Q: What does SCAN give for fcc Ti?
A: The volume is 17.3 Å³/atom.
In experiments on Ti (P63/mmc), the volume is 17.66 Å³/atom (diffraction).

Q: What does MACE-MPA-0 (machine-learned potential) give for La4P2Te3 (#187)?
A: The volume is 35.3 Å³/atom.